crystal & symmetry & system & measured & method & remark & result \\
\hline
Janus SnSSe & P3m1 & +1% biaxial strain in the (0001) plane & - & PBE+D3(BJ) & - & lattice constant a 3.791 Å; lattice constant c 5.847 Å; density 5.242 g/cm³; mean distance to the nearest neighbour 2.654 Å; shortest distance from Sn to its first shell of neighbours 2.626 Å; longest distance from Sn to its first shell of neighbours 2.710 Å \\
tetragonal BaTiO3 & P4mm & - & smallest direct gap 3.13 eV (tetragonal, single crystal, 298 K, from k^2 extrapolation, optical absorption edge) & DFT (LDA) & - & calculated smallest direct gap 2.112 eV \\
Ba$_{3}$Sr$_{3}$Mn$_{2}$N$_{6}$ (barium strontium manganese nitride) & P$\bar{6}$ & biaxially strained by +4.5% in the (0001) plane & - & DFT-PBEsol & - & lattice constant a 8.269 Å; lattice constant c 5.160 Å; density 4.722 g/cm³; mean distance to the nearest neighbour 2.119 Å; shortest distance from Mn to its first shell of neighbours 1.697 Å; longest distance from Mn to its first shell of neighbours 1.723 Å \\
Ni-Pd-In compound Ni$_{2}$PdIn$_{3}$ & Cmmm & biaxially strained by +2% in the (001) plane & - & DFT-PBEsol & - & volume 18.3 Å³ per atom \\
ordered Ga$_{0.5}$Al$_{0.5}$N & P3m1 & uniaxial strain ∥ [1$\bar{1}$00]: +3.6% & - & DFT-PBE & - & lattice constant a 3.251 Å; lattice constant c 15.32 Å; density 4.535 g/cm³; mean distance to the nearest neighbour 1.930 Å; shortest distance from N to its first shell of neighbours 1.909 Å; longest distance from N to its first shell of neighbours 1.990 Å \\
Cd5 S1 Se2 Te2 & R3m & - & - & DFT-PBE & doubtful: the gap is so narrow that the bands may be crossed or inverted & calculated band gap 0.06 eV \\
Ge2S3Se & P3m1 & - & - & PBE+D3(BJ) & without LO-TO splitting & highest zone-center phonon 388 cm⁻¹ \\
LaAlO$_{3}$ (lanthanum aluminum oxide) & Imma & (001) biaxial strain, ε$_{∥}$ = +3.6%, ε$_{⊥}$ = 0 & unstrained LaAlO3 (R-3c): band gap 5.6 eV (single crystal, optical measurement) & DFT-PBEsol & - & calculated band gap 3.79 eV \\
Co-Cu-Sn compound Co$_{2}$CuSn & F$\bar{4}$3m & pressurized to 1.5 GPa & - & DFT-PBEsol & - & density of states within about 0.2 eV of the Fermi level 1.432 states/eV per atom; mean Fermi velocity 2.228 10⁵ m/s; spin polarisation near the Fermi level -71.44 %; largest spin moment on one atom 1.385 μB \\
C1 In1 Nb1 S1 & R3m & - & - & PET-OMat-S (machine-learned potential) & - & bulk modulus 58 GPa \\
Mg$_{2}$CdZnS$_{4}$ (magnesium cadmium zinc sulfide) & I$\bar{4}$2m & biaxially strained by +1.2% in the (001) plane & - & DFT-PBE & without LO-TO splitting & highest zone-center phonon 331 cm⁻¹ \\
CuPt-ordered InAlP2 & R3m & -2.4% biaxial strain in the (0001) plane & - & DFT-PBEsol & - & hole mass (harmonic mean over directions) 0.258 m_e; energy relative to the unstrained cell 13.61 meV/atom; mean in-plane stress, positive in tension -4.071 GPa \\
VWN$_{2}$ (vanadium tungsten nitride) & P6$_{3}$/mmc & - & - & DFT-PBE & - & lowest optical phonon at the zone centre (negative if imaginary) 99.02 cm⁻¹ \\
tetragonal strontium hafnium niobium oxide (Sr2HfNbO6) & I4/m, tetragonal & - & - & PW91 & - & formation energy -3.21 eV per atom \\
Br5 I1 Rb2 Sn1 Sr1 & Pmmm & - & - & PBE+D3(BJ) & doubtful: it includes the strain energy of another functional's geometry & formation energy -1.82 eV per atom \\
ordered W$_{0.25}$Mo$_{0.75}$Te$_{2}$ & Imm2 & - & - & rev-vdW-DF2 & - & formation energy -0.21 eV per atom \\